Simulation summary

DFT-r2SCAN gives Mn₂AlO₅ (Cmcm, #63) a magnetic moment of 0.88 μB/atom.
rev-vdW-DF2 predicts that TaSnTe₄ (P2/m, #10) has a volume of 31.8 Å³/atom.
DFT-r2SCAN gives sulvanite-type Cu₃NbS₄ (+2% uniaxial strain along [001]) a volume of 20.9 Å³/atom. As measured, unstrained Cu3NbS4 (P-43m) has a volume of 20.80 Å³/atom (294 K, diffraction).
MACE-MPA-0 (machine-learned potential) predicts that ErAuAl (F-43m) has a volume of 23.8 Å³/atom.
DFT (LDA) gives TaTiN₂ (P4/mmm, #123) (+2.4% biaxial strain in the (001) plane, other dimensions held) (remark: without LO-TO splitting) a highest zone-center phonon of 549 cm-1.
DFT (LDA) predicts that Ti₃Al₅ (Pmmm, #47) has a theoretical band gap of 0.00 eV.
DFT-PBE gives Ca₂Y₂CSb₂ (P6̄m2, #187) (remark: doubtful: it includes the strain energy of another functional's geometry) a formation energy of -0.48 eV/atom.
DFT-PBEsol predicts that ordered Ba₀.₅Sr₀.₅TiO₃ (Cm, #8) (+2% biaxial strain in the (001) plane) has a longest distance from Sr to its first shell of neighbours of 3.069 Å and a strain normal to the (001) plane of -1.596 %.
PBEsol+D3 predicts that ordered CdTe₀.₂₅Se₀.₇₅ (P4̄3m, #215) (remark: without LO-TO splitting) has a highest zone-center phonon of 199 cm-1.
r2SCAN+D3(BJ) gives SnC (P6₃/mmc, #194) a volume of 22.8 Å³/atom.
EAM (force field) predicts that FePdNi₂ (P4/mmm, #123) (remark: without LO-TO splitting) has a highest zone-center phonon of 269 cm-1.
DFT-PBEsol predicts that orthorhombic YBa₂Cu₃O₇ (+2.25% shear strain between [010] and [100]) has a density of states within about 0.4 eV of the Fermi level of 0.313 states/eV per atom, an energy relative to the unstrained cell of 1.853 meV/atom and a shear stress of 2.024 GPa.